Simulation summary

crystal  space group  case  theory  result  measured
Hg3ReO6  P-1  -  r2SCAN+rVV10  shear elastic modulus 6.4 GPa; Young's modulus E 17.8 GPa  -
TiCoLi4O6  P2/m  double counting: following, kelvin: 600  PBEsol+DMFT at 600 K, paramagnetic  computed energy gap of the paramagnetic state from dynamical mean-field theory 0.4 eV; largest long-lived local moment along one axis in paramagnetic DMFT 1.0 Bohr magnetons; largest single-axis instantaneous local moment from dynamical mean-field theory 1.55 Bohr magnetons  -
YLuCl6  R3  -  r2SCAN with spin-orbit coupling  spin splitting at the top of the valence band with the r2SCAN meta-GGA 0.000 meV; valence-band-edge Rashba constant calculated with r²SCAN 0.01 eV Å; CB-edge spin splitting Δc from r2SCAN 2 meV; r2SCAN Rashba coefficient αR at the CBM 0.02 eV Å; valley splitting Δv of the valence band edge at the r²SCAN level 0.000 meV  -
MoCaSr2O6  P21/c  -  r2SCANh  computed Eg^dir 3.66 eV; volumetric mass density 4.93 g cm⁻³; energy relative to competing phases -20 meV/atom  band gap = 2.7 eV (powder, diffuse reflectance)
Lu4O4TeSe  Cmmm  -  rev-vdW-DF2  V/N 17.4 Å³ per atom  -
PtTeSe  P-3m1  -  optB86b-vdW  volumetric mass density 9.74 g cm⁻³; Fermi-level density of states 0.371 per eV per atom  -
SnCl2 (stannous chloride)  P21/c  -  r2SCAN+rVV10  lowest zone-center optical phonon frequency 32 1/cm; maximum phonon frequency ω_max at Γ (with NAC) 269 1/cm  -
V6Ge2B  P-62m  -  r2SCAN  volumetric mass density 6.68 g cm⁻³; energy relative to competing phases 49 meV/atom; crystal binding energy relative to isolated atoms 5.14 eV/atom; Fermi-level density of states 0.66 per eV per atom  -
YZnGa  P63mc  -  r2SCAN  net magnetization 0.00 μ_B/atom  -
CrMnSbO6  P-421m  -  r2SCAN+U  maximum on-site magnetic moment 2.78 Bohr magnetons; Js 0.75 T; abs((N_↑ − N_↓)/(N_↑ + N_↓)) at EF 100 %; magnetic energy difference ΔE = E_other − EFM (lowest-energy other order) 7 meV per magnetic atom  -
Pt2LaB  P6222  -  PBE  shear elastic modulus 34 GPa; Young's modulus E 94 GPa  -
Zn4TlAsSe4  Imm2  -  r2SCAN+rVV10  formation enthalpy -0.60 eV/atom  -
CsRuF3  P4/mmm  -  r2SCAN  volumetric mass density 5.36 g cm⁻³; energy relative to competing phases 358 meV/atom; crystal binding energy relative to isolated atoms 3.92 eV/atom  -
Fe4Mn2Cs3As6  Immm  -  PBE  formation enthalpy -0.32 eV/atom  -
LaYNiMnO6  Pc  -  r2SCAN  net magnetization 0.00 μ_B/atom  -
Cl6O4F8  P-1  -  r2SCAN  computed Eg^dir 2.36 eV  -